{"compound": "LuSi", "space_group": "Cmcm", "method": "SCAN", "V/N [Å3/atom]": 19.6}
{"compound": "BaMnF4", "space_group": "Cmc21", "method": "SCAN", "stiffness matrix element C33 [GPa]": 66.4, "stiffness matrix element C44 [GPa]": 20.9, "stiffness matrix element C66 [GPa]": 24.0}
{"compound": "orthorhombic lithium indium disulfide", "system": "with r2SCAN cell and atomic positions", "method": "r2SCAN0", "calculated lowest direct bandgap [eV]": 4.27, "expt.": "band gap = 3.57 eV (orthorhombic, direct)"}
{"compound": "BiLaPd", "space_group": "F-43m", "method": "r2SCAN+D4", "E_f [eV atom⁻¹]": -1.10}
{"compound": "Ag2In2GeSe6", "space_group": "Cc", "method": "AM05", "cell parameter a [Å]": 12.796, "b lattice parameter [Å]": 7.557, "lattice parameter c [Å]": 12.707, "β angle [degrees]": 109.58, "expt.": "a = 12.692, b = 7.492, c = 12.644 Å (on the paper's own axes)"}
{"compound": "tantalum nickel sulfide", "space_group": "Cmcm", "method": "PBEsol", "E_f [eV atom⁻¹]": -0.98}
{"compound": "Ni4B3", "space_group": "Pnma", "method": "optB86b-vdW", "cell parameter a [Å]": 11.912, "b lattice parameter [Å]": 2.994, "lattice parameter c [Å]": 6.550, "expt.": "a = 11.954, b = 2.982, c = 6.568 Å (diffraction, on the paper's own axes)"}
{"compound": "Mg4Nb2O9", "space_group": "P-3c1", "method": "B3LYP", "ion-clamped dielectric constant": 3.63}
{"compound": "BiSbSe2Te", "space_group": "R3m", "method": "revPBE", "remark": "it relaxed far from the starting structure", "calculated lowest direct bandgap [eV]": 1.17, "expt.": "BiSbSe2Te (tetradymite solid solution, R-3m): band gap = 0.3 eV (77 K, scanning tunneling spectroscopy)"}
{"compound": "T1-pentamolybdenum trisilicide", "method": "vdW-DF2", "E_f [eV atom⁻¹]": -0.14, "expt.": "formation enthalpy = -74.1 kcal/mol (298 K)"}
{"compound": "tetragonal bismuth(III) oxybromide", "method": "B3LYP", "remark": "it relaxed far from the starting structure", "cell parameter a [Å]": 3.957, "lattice parameter c [Å]": 11.711, "expt.": "a = 3.926, c = 8.103 Å (PbFCl type, 298 K)"}
{"compound": "BaHgSe2", "space_group": "Pmc21", "method": "MS2", "cell parameter a [Å]": 4.404, "b lattice parameter [Å]": 14.896, "lattice parameter c [Å]": 7.620, "expt.": "a = 4.358, b = 14.881, c = 7.59 Å (153 K, diffraction, on the paper's own axes)"}
{"compound": "CdCeCsSe3", "space_group": "Cmcm", "method": "PBE", "local spin moment on Ce [Bohr magnetons]": 1.00}
{"compound": "C14 Mn2Sc", "space_group": "P63/mmc", "method": "AM05", "local spin moment on Mn [Bohr magnetons]": 0.00}
{"compound": "iron disilicide", "space_group": "Cmce", "method": "r2SCAN+D3", "V/N [Å3/atom]": 12.0, "expt.": "volume = 12.54 Å³/atom (diffraction)"}
{"compound": "dinickel silicide", "space_group": "Pnma", "method": "r2SCAN", "E_f [eV atom⁻¹]": -0.53, "expt.": "formation enthalpy = -132 kJ/mol, or -0.455 eV/atom (anti-PbCl2 type, low-temperature form, 298 K)"}